## Ca3NF3 in Pm-3m
PET-MAD-S 1.6 (machine-learned potential) results
volume: 16 Å³/atom

## hafnium tungstate in P-3m1, under biaxial strain of +0.8% in the (0001) plane
r²SCAN+D3(BJ) results
volume: 16 Å³/atom

## NaTaF6 in Fm-3m
PET-MAD-S 1.6 (machine-learned potential) results
volume: 18 Å³/atom

## HgPbS2 in P-4m2, under 0.5 GPa
r²SCAN results
volume: 30 Å³/atom

## K2Na2Cu4Te3Se in Cm
HSE06 results
volume: 26 Å³/atom

## C54 titanium disilicide, under biaxial strain of -0.8% in the (100) plane
r²SCAN+rVV10 results
volume: 14 Å³/atom
lab value: unstrained TiSi2 (Fddd): volume = 14.14 Å³/atom (diffraction)

## Au2GeSb in R-3m
PBEsol results
volume: 21 Å³/atom

## 2H-ScCuO2 in P63/mmc, under uniaxial strain of +2% in the [0001] direction
rigid-ion Morse (force field) results
volume: 13 Å³/atom
lab value: unstrained ScCuO2 (P63/mmc): volume = 12.78 Å³/atom (200 K, diffraction)

## BaMgAu2Zn in F222
MACE-MPA-0 (machine-learned potential) results
volume: 25 Å³/atom

## Mg3Cd3Se2Te4 in P3m1, +1% biaxial strain in the (0001) plane
r²SCAN results
volume: 32 Å³/atom

## silicon carbide in Cmmm, under biaxial strain of +1.6% in the (001) plane
SCAN+rVV10 results
volume: 15 Å³/atom
lab value: unstrained SiC (R3m): volume = 10.33 Å³/atom (diffraction)

## Cu3BiTe4 in C2/m
HISS results
volume: 25 Å³/atom

## Mo2O2Br7Cl in P1
r²SCAN+D3(BJ) results
volume: 26 Å³/atom

## copper(I) dicyanamide in Cmcm, under biaxial strain of -1% in the (001) plane
vdW-DF3-opt1 results
remark: doubtful: it relaxed to a cell whose proportions differ from the given one's by over 8%
volume: 12 Å³/atom

## Pd2AuCu in P4/mmm
r²SCAN+D3(BJ) results
volume: 14 Å³/atom

## IrCu8 in I4/mmm, under uniaxial strain of +1.5% in the [110] direction
PET-MAD-S 1.6 (machine-learned potential) results
volume: 12 Å³/atom